Calculated properties

[SevenNet-0+D3(BJ) (machine-learned potential)] Ga8Te3Se3S2 (Cm) (remark: without LO-TO splitting): highest phonon wavenumber at q = 0 (without LO–TO splitting) = 282 1/cm
[SevenNet-l3i5 (machine-learned potential)] PtPd2 (Cmmm): V/N = 15.5 Å³ per atom
[DFT (PBEsol)] MgZnSe2 (R-3m), -2% uniaxial strain along [0001] (remark: without LO-TO splitting): highest phonon wavenumber at q = 0 (without LO–TO splitting) = 289 1/cm
[PET-OMAD-S (machine-learned potential)] ordered Ta0.375Nb0.625N (Imm2), -1.2% uniaxial strain along [001]: V/N = 10.4 Å³ per atom
[PET-OMAD-S (machine-learned potential)] TaNbVN3 (P3m1): G_VRH = 208.5 GPa, modulus of elasticity (Hill average) = 510.9 GPa, elastic constant C11 = 561.2 GPa, elastic constant C12 = 168.3 GPa, elastic constant C13 = 152.8 GPa, elastic constant C33 = 734.8 GPa
[DFT (PBEsol)] FeCoPtNi (Pmmm), -1.6% uniaxial strain along [001]: magnetic moment per atom = 1.40 Bohr magnetons per atom; vs observed: unstrained Fe0.25Co0.25Ni0.25Pt0.25 (alloy, Fm-3m): saturation moment per atom = 1.456 μB (50 K, isothermal magnetization curve)
[PBE+D3(BJ)] NbSnS3Se (P3m1): ρ_calc = 5.007 g cm⁻³, mean distance to the closest neighbouring atom = 2.548 Å, lattice parameter a = 3.542 Å, c lattice constant = 11.80 Å, average distance from the Nb site to its 6 nearest neighbors = 2.511 Å
[DFT-LDA] BaCuP (P63/mmc), +0.5% uniaxial strain along [0001]: lattice parameter a = 4.084 Å, c lattice constant = 9.197 Å, ρ_calc = 5.796 g cm⁻³, mean distance to the closest neighbouring atom = 2.670 Å, shortest bond length from Ba to its first coordination sphere = 3.293 Å, longest Ba–neighbour distance in the first coordination sphere = 3.293 Å; vs observed: unstrained BaCuP (P63/mmc): a = 4.239 Å (X-ray diffraction)
[DFT (PBE)] Mn2SeTe (R3m), spins ferromagnetic: magnetic moment per atom = 2.41 Bohr magnetons per atom
[HSE06 hybrid DFT] FeAlNAs (P3m1) (remark: not the ground state): magnetic moment per atom = 1.11 Bohr magnetons per atom
[DFT (PBEsol)] Lu2Sc2InGa2N7 (Imm2): V/N = 11.5 Å³ per atom
[EAM (force field)] WMo7 (P2/m): V/N = 15.7 Å³ per atom
[WC] MnSe (P63/mmc): magnetic moment per atom = 0.00 Bohr magnetons per atom
[PET-MAD-S 1.6 (machine-learned potential)] LiPbN (P42/mmc), at 3 GPa (remark: without LO-TO splitting): highest phonon wavenumber at q = 0 (without LO–TO splitting) = 791 1/cm
[MACE-MPA-0 (machine-learned potential)] NbV (Cmmm), +1.5% shear strain between [100] and [001] (remark: without LO-TO splitting): highest phonon wavenumber at q = 0 (without LO–TO splitting) = 193 1/cm
[r2SCAN meta-GGA] Mg2GeSnO6 (Cc): shortest bond length from Ge to its first coordination sphere = 1.740 Å, longest Ge–neighbour distance in the first coordination sphere = 1.807 Å
[DFT (PBEsol)] IrNi7Si8 (Cm): formation energy = -0.61 eV atom⁻¹
[SCC-DFTB (tight binding)] C (Fd-3m), at 6 GPa: hole effective mass mh* harmonically averaged over directions = 0.437 m_e; vs observed: C (diamond, Fd-3m) at ambient pressure: hole mass = 0.75 m_e (300 K, density-of-states)
[DFT (PBE)] δ-Pd2Al3 (P-3m1), +1.5% biaxial strain in the (11-20) plane: electronic density of states near the Fermi level (within about 0.2 eV) = 0.234 states/eV per atom
[MS2] rhombohedral LaFeO3 (R-3c), at 6 GPa: magnetic moment per atom = 0.00 Bohr magnetons per atom; vs observed: LaFeO3 (orthorhombic perovskite, Pnma) at ambient pressure: saturation moment per atom = 0.0088 μB (single crystal, in a saturating field, weak ferromagnetic moment of canted antiferromagnet)
[DFT (PBE)] Sr2ScNbO6 (Pmm2): formation energy = -3.07 eV atom⁻¹
[DFT (PBEsol)] triiron tetraoxide (Fe3O4) (Fd-3m), at 8 GPa: V/N = 9.7 Å³ per atom; vs observed: Fe3O4 (Fd-3m) at ambient pressure: volume = 10.54 Å³/atom (12 K, diffraction)
[rev-vdW-DF2] ordered WSe1.5Te0.5 (P3m1): formation energy = -0.40 eV atom⁻¹
[DFT (PBE)] 8H-ZnS (P63mc), -3% biaxial strain in the (0001) plane: electron effective mass m* = 0.18 m_e; vs observed: unstrained ZnS (F-43m): electron mass = 0.2 m_e (infrared cyclotron resonance in pulsed fields)
[DFT (PBE)] Sc2GaAlN4 (R3m): lattice parameter a = 3.089 Å, c lattice constant = 30.02 Å, ρ_calc = 4.873 g cm⁻³, mean distance to the closest neighbouring atom = 2.160 Å, shortest bond length from Al to its first coordination sphere = 2.112 Å, longest Al–neighbour distance in the first coordination sphere = 2.115 Å
[DFT (PBEsol)] ordered NbAs0.5P0.5 (Imm2), +3% uniaxial strain along [010]: V/N = 16.5 Å³ per atom
[DFT (PBE)] β-chromium orthophosphate (remark: not the ground state): hole effective mass mh* harmonically averaged over directions = 2.185 m_e, maximum site-projected spin moment = 3.009 μB; vs observed: ordered moment = 2.55 μB (for Cr, give or take 0.1, at 5 K, by neutron diffraction, on a powder)
[DFT (PBEsol)] Cd2WMoO8 (P2), -2.4% uniaxial strain along [001]: lattice parameter a = 5.072 Å, unit-cell edge length b = 5.937 Å, c lattice constant = 4.922 Å, ρ_calc = 7.088 g cm⁻³, mean distance to the closest neighbouring atom = 1.893 Å, shortest bond length from Mo to its first coordination sphere = 1.773 Å
[EAM (force field)] WMo2 (Fmmm), -2% uniaxial strain along [010]: ΔE vs. the undeformed cell = 6.835 meV atom⁻¹, uniaxial tensile stress (negative in compression) = -6.904 GPa
[r2SCAN meta-GGA] CuAu-I-type GaAs0.5Sb0.5, -1.2% biaxial strain in the (001) plane: minimum optical phonon frequency ω_min at the Γ point (imaginary modes negative) = 66.17 1/cm
[PET-OMat-S (machine-learned potential)] Ti2IrPtSi4 (Pm) (remark: without LO-TO splitting): highest phonon wavenumber at q = 0 (without LO–TO splitting) = 464 1/cm
[RPBE] ScBiFe2O6 (R3), no spin: electronic density of states near the Fermi level (within about 0.2 eV) = 0.912 states/eV per atom